We ran vdW-DF-cx on hexagonal GaPtMn in P63/mmc, hexagonal and found that its enthalpy of formation is -0.43 eV atom⁻¹.
Measurements on In3Ce (Pm-3m) find a formation enthalpy of -47.88 kcal/mol (AuCu3 type, 298 K, DTA). When In3Ce in Pm-3m, cubic is calculated with LAK, the enthalpy of formation is -0.57 eV atom⁻¹.
In experiments on Cr5Si3 (I4/mcm), the formation enthalpy is -270 kJ/mol. When W5Si3-type Cr5Si3 is calculated with revPBE+D3, the enthalpy of formation is -0.45 eV atom⁻¹.
As measured, Co3O4 (Fd-3m) has a formation enthalpy of -892 kJ/mol (cubic). When Co3O4 in Fd-3m, cubic is calculated with r2SCAN+D4, the enthalpy of formation is -1.40 eV atom⁻¹.
We ran r2SCAN+D4 on KAg2SbS4 in I-42m and found that its enthalpy of formation is -0.48 eV atom⁻¹.
We ran BLYP on benitoite (TiBaSi3O9) and found that its enthalpy of formation is -3.04 eV atom⁻¹.
Experimentally, AlSb (F-43m) has a formation enthalpy of -12.034 kcal/mol (298 K). We ran RPA on AlSb (after r2SCAN+rVV10 structural relaxation) and found that its enthalpy of formation is -0.32 eV atom⁻¹.
As measured, TaCl4 (C2/m) has a formation enthalpy of -705 kJ/mol, or -1.461 eV/atom (monoclinic, 298 K). We ran GGA-PBE on TaCl4 in C2/m, monoclinic and found that its enthalpy of formation is -1.36 eV atom⁻¹.
When CuCa2O3 in Immm, orthorhombic is calculated with r2SCAN0, the enthalpy of formation is -2.45 eV atom⁻¹.
We ran GGA-PBEsol on half-Heusler NiHoSb and found that its enthalpy of formation is -0.95 eV atom⁻¹.
When calcite-type FeBO3 is calculated with r²SCAN, the enthalpy of formation is -2.11 eV atom⁻¹.
Experimentally, Pd3Ti (P63/mmc) has a formation enthalpy of -260 kJ/mol. When Ni3Ti-type Pd3Ti is calculated with r2SCAN-L, the enthalpy of formation is -0.60 eV atom⁻¹.
We ran GGA-PBE on InAgCs2Cl6 double perovskite and found that its enthalpy of formation is -1.42 eV atom⁻¹.
We ran PBE0 on monoclinic Ti2Nd2O7 in P21, monoclinic and found that its enthalpy of formation is -3.47 eV atom⁻¹.
We ran BEEF-vdW on PbAlO4B in Pnma, orthorhombic and found that its enthalpy of formation is -2.33 eV atom⁻¹.
We ran PBE0 on mullite-type Mn2BiO5 and found that its enthalpy of formation is -1.63 eV atom⁻¹.